Formula & Space group & Case & Functional & Result & measured \\
\hline
orthorhombic TmHO & Pnma & temperature: 300 & r2SCAN & lattice thermal conductivity along c at 300 K by the Boltzmann equation in r2SCAN 14.70 W/(m K) & - \\
monoclinic Al$_3$SiP$_2$ON$_7$ & Pm & temperature: 300, grain: 20 & r2SCAN & lattice thermal conductivity along c at 300 K by the Boltzmann equation in r2SCAN 45.36 W/(m K) & - \\
MgTeO4 & Cmmm & temperature: 300, grain: 20 & r2SCAN & lattice thermal conductivity along c at 300 K by the Boltzmann equation in r2SCAN 49.93 W/(m K) & - \\
tungstenite (WS$_2$) & P6$_3$/mmc & temperature: 300 & r2SCAN+rVV10 & lattice thermal conductivity along c at 300 K by the Boltzmann equation in r2SCAN 1.90 W/(m K); rise in the lattice thermal conductivity in r2SCAN with dispersion forces at 300 K with one isotope of each element 32.8 % & thermal conductivity 2.9 W/(m K) (along c, 295 K, frequency-domain thermoreflectance) \\
monoclinic AlCa$_2$SbO$_6$ & P2$_1$/c & temperature: 300 & r2SCAN & lattice thermal conductivity along c at 300 K by the Boltzmann equation in r2SCAN 8.32 W/(m K) & - \\
rhombohedral ScYB$_2$N$_4$ & R-3m & temperature: 300 & r2SCAN & lattice thermal conductivity along c at 300 K by the Boltzmann equation in r2SCAN 25.44 W/(m K) & - \\
Y2Mo3O12 & P-1 & temperature: 300 & r2SCAN & lattice thermal conductivity along c at 300 K by the Boltzmann equation in r2SCAN 1.70 W/(m K) & - \\
CuAu-ordered Ga$_{0.5}$Al$_{0.5}$N & - & temperature: 300 & r2SCAN & lattice thermal conductivity along c at 300 K by the Boltzmann equation in r2SCAN 118.58 W/(m K) & - \\
monoclinic CuTeSeBr & P2$_1$/c & temperature: 300 & r2SCAN+rVV10 & lattice thermal conductivity along c at 300 K by the Boltzmann equation in r2SCAN 0.78 W/(m K) & - \\
tetragonal Be$_2$GeO$_4$ & I-4 & temperature: 300 & r2SCAN & lattice thermal conductivity along c at 300 K by the Boltzmann equation in r2SCAN 51.97 W/(m K); rise in the lattice thermal conductivity in r2SCAN at 300 K with one isotope of each element 9.8 % & - \\
orthorhombic Sn$_2$ZrO$_6$ & Cmmm & temperature: 300 & r2SCAN & lattice thermal conductivity along c at 300 K by the Boltzmann equation in r2SCAN 37.08 W/(m K) & - \\
monoclinic Ga$_2$AuCuTe$_4$ & Pc & temperature: 300 & r2SCAN & lattice thermal conductivity along c at 300 K by the Boltzmann equation in r2SCAN 1.15 W/(m K) & - \\
orthorhombic NaGe$_3$P$_3$ & Pmc2$_1$ & temperature: 300 & r2SCAN+rVV10 & lattice thermal conductivity along c at 300 K by the Boltzmann equation in r2SCAN 1.93 W/(m K) & - \\
chalcopyrite BeGeN$_2$ & - & temperature: 300 & r2SCAN & lattice thermal conductivity along c at 300 K by the Boltzmann equation in r2SCAN 88.18 W/(m K) & - \\
full-Heusler SnTiRu$_2$ & - & temperature: 300 & r2SCAN & lattice thermal conductivity along c at 300 K by the Boltzmann equation in r2SCAN 19.81 W/(m K); rise in the lattice thermal conductivity in r2SCAN at 300 K with one isotope of each element 23.2 % & - \\
orthorhombic Be$_2$ZnTe$_3$ & Imm2 & temperature: 300 & r2SCAN & lattice thermal conductivity along c at 300 K by the Boltzmann equation in r2SCAN 19.64 W/(m K) & - \\
trigonal Te$_4$S & P3$_2$21 & temperature: 300 & r2SCAN+rVV10 & lattice thermal conductivity along c at 300 K by the Boltzmann equation in r2SCAN 1.71 W/(m K) & - \\
trigonal SnCu$_2$BaTe$_2$Se$_2$ & P3$_1$21 & temperature: 300 & r2SCAN+rVV10 & lattice thermal conductivity along c at 300 K by the Boltzmann equation in r2SCAN 0.95 W/(m K) & - \\
rhombohedral InCd$_6$Sb$_4$I$_3$ & R3 & temperature: 300, grain: 50 & r2SCAN+rVV10 & lattice thermal conductivity along c at 300 K by the Boltzmann equation in r2SCAN 0.60 W/(m K) & - \\
3R-MoS$_2$ & - & temperature: 300 & r2SCAN+rVV10 & lattice thermal conductivity along c at 300 K by the Boltzmann equation in r2SCAN 3.23 W/(m K); rise in the lattice thermal conductivity in r2SCAN with dispersion forces at 300 K with one isotope of each element 18.2 % & MoS2 (P63/mmc): thermal conductivity 3.5 W/(m K) (along c, 295 K, picosecond transient thermoreflectance) \\
cubic Sn$_5$Ag$_3$P$_6$ & I-43m & temperature: 300 & r2SCAN & lattice thermal conductivity along c at 300 K by the Boltzmann equation in r2SCAN 0.58 W/(m K) & - \\
tetragonal GaCuSi$_2$As$_4$ & I-42m & temperature: 300 & r2SCAN & lattice thermal conductivity along c at 300 K by the Boltzmann equation in r2SCAN 25.00 W/(m K) & - \\
cubic Be$_3$ZnTe$_4$ & P-43m & temperature: 300 & r2SCAN+rVV10 & lattice thermal conductivity along c at 300 K by the Boltzmann equation in r2SCAN 26.07 W/(m K) & - \\
trirutile Al$_2$TeO$_6$ & - & temperature: 300 & r2SCAN & lattice thermal conductivity along c at 300 K by the Boltzmann equation in r2SCAN 36.02 W/(m K) & - \\
Be2PoTe & P3m1 & temperature: 300 & r2SCAN+rVV10 & lattice thermal conductivity along c at 300 K by the Boltzmann equation in r2SCAN 26.54 W/(m K) & - \\
trigonal HgLa$_2$O$_4$ & P-3m1 & temperature: 300 & r2SCAN & lattice thermal conductivity along c at 300 K by the Boltzmann equation in r2SCAN 5.44 W/(m K) & - \\
delafossite InCuO$_2$ & R-3m & temperature: 300 & r2SCAN & lattice thermal conductivity along c at 300 K by the Boltzmann equation in r2SCAN 37.04 W/(m K) & - \\
cubic Be$_4$SeO$_7$ & F-43m & temperature: 300 & r2SCAN & lattice thermal conductivity along c at 300 K by the Boltzmann equation in r2SCAN 50.37 W/(m K) & - \\
trigonal P$_2$O$_5$ & P321 & temperature: 300, grain: 20 & r2SCAN & lattice thermal conductivity along c at 300 K by the Boltzmann equation in r2SCAN 14.28 W/(m K) & - \\
triclinic Sn$_2$Ir$_4$CaSb$_{10}$ & P1 & temperature: 300 & r2SCAN+rVV10 & lattice thermal conductivity along c at 300 K by the Boltzmann equation in r2SCAN 1.43 W/(m K) & - \\
rhombohedral WAl$_2$N$_4$ & R-3 & temperature: 300 & r2SCAN & lattice thermal conductivity along c at 300 K by the Boltzmann equation in r2SCAN 48.58 W/(m K); ratio of the lattice thermal conductivity to the linear expansion at 300 K in r2SCAN 33.79 MW/m & - \\
rhombohedral BeZnS$_2$ & R3m & temperature: 300 & r2SCAN+rVV10 & lattice thermal conductivity along c at 300 K by the Boltzmann equation in r2SCAN 24.31 W/(m K); rise in the lattice thermal conductivity in r2SCAN with dispersion forces at 300 K with one isotope of each element 7.7 % & - \\